First-principles data

cubic Hf2FeCu [Fm-3m], (110) facet, thickness t = 4.5 Å by DFT (PBEsol) -> work function 3.85 eV
orthorhombic YNi3Zn2 [Cmmm], neutral Ni monovacancy (12-fold site), 36-atom supercell, referenced to the pure elements by r2SCAN meta-GGA -> defect formation energy 1.16 eV
4H-CdBr2, two-dimensional (2D) nanosheet, layer count 2 by r2SCAN+D3(BJ) -> cleavage energy 0.21 J/m2
trigonal InGa5N5Sb [P3m1] by HISS -> density of states within about 0.4 eV of the Fermi level 0.069 states/eV per atom
monoclinic SnGeSb4Te8 [Pm], neutral Sb monovacancy (site 2 of 4), 28-atom supercell, referenced to the pure elements by r2SCAN meta-GGA (remark: doubtful: it includes the strain energy of another functional's geometry) -> defect formation energy 0.22 eV
RhCuSe4 [P2/m] by PET-OMat-S (machine-learned potential) -> energy of formation -0.28 eV/atom
orthorhombic CdZnSeTe [I212121], Bi atom occupying a Se lattice site (site 2 of 2), 1/8 substitution by DFT (PBEsol) (remark: doubtful) -> substitution energy 2.13 eV
tetragonal InSb2O4Cl [P4/mmm] by DFT (PBEsol) -> median energy of the optical transitions 5.733 eV
Nb2CN [P3m1], (11-20) surface, 7.7 Å film by r2SCAN meta-GGA -> work function 3.62 eV
WAl5 [P6322], Co substituting for W, 25% Co by r2SCAN meta-GGA -> density of states within about 0.4 eV of the Fermi level 0.310 states/eV per atom
YZn2Ga2 [Fmmm] by PET-OMat-S (machine-learned potential) -> volume 18.6 Å³/atom
C15 NbCo2 [Fd-3m], Sn substituting for Co, 1 in 16 by PET-OMat-S (machine-learned potential) -> substitution energy 0.58 eV
tetragonal Ag3CuIn8 [P422], neutral Cu-on-Ag antisite (site 1 of 3), supercell of 24 atoms by r2SCAN+SOC -> density of states within about 0.4 eV of the Fermi level 0.363 states/eV per atom
orthorhombic TaRuSi [Pnma], (010) facet, thickness t = 3.8 Å by HSE06 hybrid DFT -> calculated band gap 0.00 eV; vs experiment: bulk TaRuSi (oI36, Ima2): band gap = 0 eV (a metal, no gap)
TaRu2 [I41/amd], (101) surface, 7.6 Å film by r2SCAN+SOC -> work function 4.36 eV
orthorhombic V12Ga3Sn [Pmmm], neutral vanadium-on-Ga antisite (site 1 of 2), supercell of 32 atoms by r2SCAN+SOC -> density of states within about 0.4 eV of the Fermi level 1.218 states/eV per atom
FeAsO4 [Pmn21], (100) surface, 11.6 Å film by PBEsol+U (remark: not the ground state) -> largest spin moment on one atom 4.169 μB
orthorhombic Pd3Cu5 [Cmmm] by r2SCAN+D3(BJ) -> density of states within about 0.4 eV of the Fermi level 0.450 states/eV per atom
2H-WS2 [P63/mmc], sheet, 3 layers by HSE06@PBE -> ionization energy 5.38 eV; vs experiment: WS2 (R3m): ionisation energy = 5.74 eV (film, 1 layer)
CoC6N6H3 [P-31m], neutral N interstitial, 32-atom cell by HSE06 hybrid DFT -> calculated widest gap near the Fermi level 5.803 eV, calculated gap between filled and empty levels 5.803 eV, net spin moment of the cell 3 μB, largest spin moment on one atom 2.734 μB
tetragonal Fe4RhPd4 [I4/mmm], (110) facet, thickness t = 11.2 Å by BLYP (remark: doubtful: it includes the strain energy of another functional's geometry) -> surface energy 1.57 J/m2
cubic Hf3ZrO [Pm-3m] by AM05 -> density of states within about 0.4 eV of the Fermi level 0.760 states/eV per atom
tetragonal BaInAuGe2 [I4mm], neutral Au monovacancy, 25-atom supercell, referenced to the pure elements by DFT (PBEsol) -> defect formation energy 1.73 eV
tetragonal MoNi2Al [P4/mmm], (110) facet, thickness t = 3.8 Å by MS-B86bl -> work function 4.31 eV
half-Heusler NaCdAs, Hg atom occupying a Cd lattice site, x_Hg = 25% by TM -> calculated gap between filled and empty levels 0.000 eV
rhombohedral Co3Ni2 [R-3m] by MACE-MPA-0 (machine-learned potential) -> bulk modulus 205 GPa
orthorhombic In4AlAs2Sb3 [Imm2], (100) facet, thickness t = 6.6 Å by DFT-LDA -> electron affinity 4.61 eV
tetragonal MgIr4Zn2Ga [P4/mmm] by GAM -> density of states within about 0.4 eV of the Fermi level 0.612 states/eV per atom
Fe3Pt2Pd, thin film exposing the (101) face, ~10 Å thick ({301} of the parent tetragonal lattice) by v2-sregTM -> density of states within about 0.2 eV of the Fermi level 0.727 states/eV per atom, spin polarisation near the Fermi level -52.87 %, largest spin moment on one atom 3.108 μB
rhombohedral RbNaLiAsCl6 [R3] by HSE06 hybrid DFT -> density 2.262 g/cm³, mean distance to the nearest neighbour 2.610 Å, lattice constant a 6.613 Å, lattice constant c 23.43 Å, mean distance from Li to its 6 nearest neighbours 2.619 Å, mean distance from Na to its 6 nearest neighbours 2.769 Å
tetragonal La2AsTe [P4/mmm], (110) facet, thickness t = 6.3 Å by r2SCAN+SOC -> density of states within about 0.2 eV of the Fermi level 0.505 states/eV per atom
rhombohedral Sc2C3N6 [R-3c], Ti atom occupying a Sc lattice site, 1/8 substitution by r2SCAN meta-GGA -> net spin moment of the cell 1 μB